Compound & Symmetry & Case & experiment & Theory & Remark & Result \\
\hline
MgHg$_2$Zn$_5$S$_8$ & P3m1 & - & - & TPSSh & - & calculated widest gap in the density of states around E$_F$ 1.505 eV; calculated ε(lowest unoccupied) − ε(highest occupied) 1.505 eV \\
MgMoFe$_4$ & F$\bar{4}$3m & neutral H$_{i}$ defect, 24-atom cell & - & PBEsol & doubtful & DOS near E$_F$ (about ±0.4 eV) 0.982 states/eV per atom; spin polarisation near the Fermi level -7.45 %; cell spin magnetic moment 21.99 Bohr magnetons; highest spin moment of any atom 1.650 Bohr magnetons \\
HfPd3 & Pm-3m & neutral Pd-on-Hf antisite, 32-atom cell, Hf-rich & - & r²SCAN+SOC & - & E$_f$ 3.60 eV \\
RhPd4Zn5 & P4/mmm & Ga substituting for Zn (site 1 of 3), 1 in 20 & - & HSE06 & - & DOS near E$_F$ (about ±0.4 eV) 0.214 states/eV per atom \\
Nb2RuAl3 & P63/mmc & (10-10) surface, 4.5 Å film & - & r2SCAN & - & calculated energy gap 0.00 eV \\
Cu$_2$NiZnTe$_4$ & I$\bar{4}$2m & - & - & r2SCAN & - & DOS near E$_F$ (about ±0.4 eV) 0.683 states/eV per atom \\
PdAl$_5$ & I4/mcm & neutral Vac$_{Al}$ defect (10-fold site), 48-atom cell & - & PBEsol & - & DOS near E$_F$ (about ±0.4 eV) 0.310 states/eV per atom \\
Sb$_2$SSe$_2$ & R3m & sheet, 1 layer & - & PET-OMat-S+D3(BJ) (machine-learned potential) & - & enthalpy of formation -0.23 eV per atom \\
BiSb$_3$Si$_6$S$_{18}$ & P3 & - & - & r2SCAN & - & m$_e$* 0.86 m₀ \\
delta′-dititanium nitride(101) surface & - & 11.2 Å film & - & PBEsol & - & workfunction 2.86 eV \\
cubic strontium titanium oxide & Pm$\bar{3}$m & - & band gap = 3.1 eV (powder, diffuse reflectance) & DD-PBE0 & - & calculated widest gap in the density of states around E$_F$ 3.182 eV; calculated ε(lowest unoccupied) − ε(highest occupied) 3.182 eV \\
CsO$_4$Br(001) surface & I4$_1$/amd & 11.1 Å film & - & HSE12s & - & calculated smallest direct gap 6.384 eV \\